Calculated properties

formula & symmetry & case & method & mean atomic volume [Å^3/atom] & lab value \\
\hline
monoclinic Pb$_{4}$S$_{2}$SeTe & P2/m & (001) biaxial strain, ε = -1.5% & revTPSS & 28.4 & - \\
rhombohedral Y$_{2}$Sc$_{2}$GaN$_{5}$ & R3m & (0001) biaxial strain, ε = -3% & GGA-PBEsol & 11.5 & - \\
monoclinic Pt$_{4}$SiGe$_{3}$ & Pm & (100) biaxial strain, ε = +2% & PET-OMAD-S (machine-learned potential) & 16.0 & - \\
delafossite CuAlO2 & R-3m & - & MACE-MPA-0+D3(BJ) (machine-learned potential) & 10.1 & volume = 10.04 Å³/atom (diffraction) \\
K2MnPI & Ima2 & spins ferromagnetic & GGA-PBE & 34.5 & - \\
tetragonal Ba$_{4}$Zr$_{3}$SnO$_{12}$ & P4/mmm & (001) biaxial strain, ε = -1% & rigid-ion Morse (force field) & 14.4 & - \\
YIn2Al2N5 & Cm & +1% uniaxial strain along [010] & CHGNet 0.3.0+D3(BJ) (machine-learned potential) & 13.8 & - \\
Cu2CrMnO4 & C2/c & - & PBE+U & 11.6 & - \\
trigonal HgZn$_{2}$SeTe$_{2}$ & P3m1 & (0001) biaxial strain, ε = -3.6% & PBE+D3 & 27.1 & - \\
monoclinic ZrMoS$_{5}$ & Pm & pressure: 6 GPa & GGA-PBE & 20.9 & - \\
tetragonal TiRuO$_{4}$ & P$\bar{4}$2$_{1}$m & (100) biaxial strain, ε = +0.5% & GGA-PBEsol & 10.4 & - \\
Mg3SnZn2O6 & Cm & - & MACE-MPA-0 (machine-learned potential) & 13.4 & - \\
monoclinic TaW$_{3}$GeSi$_{7}$ & Cm & +4.5% axial strain in the [010] direction & r²SCAN & 14.2 & - \\
trigonal MnPt$_{2}$Pd$_{9}$ & P$\bar{3}$m1 & - & GGA-PBEsol & 14.5 & - \\
CuAu-ordered Ga$_{2}$AsSb & - & +1% axial strain in the [001] direction & CHGNet 0.3.0+D3(BJ) (machine-learned potential) & 25.2 & - \\
L12 AuCu$_{3}$ & - & (001) biaxial strain, ε = +1.6% & r²SCAN & 13.2 & unstrained AuCu3 (Pm-3m): volume = 13.08 Å³/atom (diffraction) \\